[DD-RSH-CAM] beta-MoMgO₄ (#12), Ta_{Mo} (site 2 of 2), sublattice concentration 1/4 (remark: doubtful): theoretical widest gap near the Fermi level = 3.563 eV [observed: undoped MoMgO4 (C2/m): band gap = 4.97 eV (single crystal, optical absorption edge)]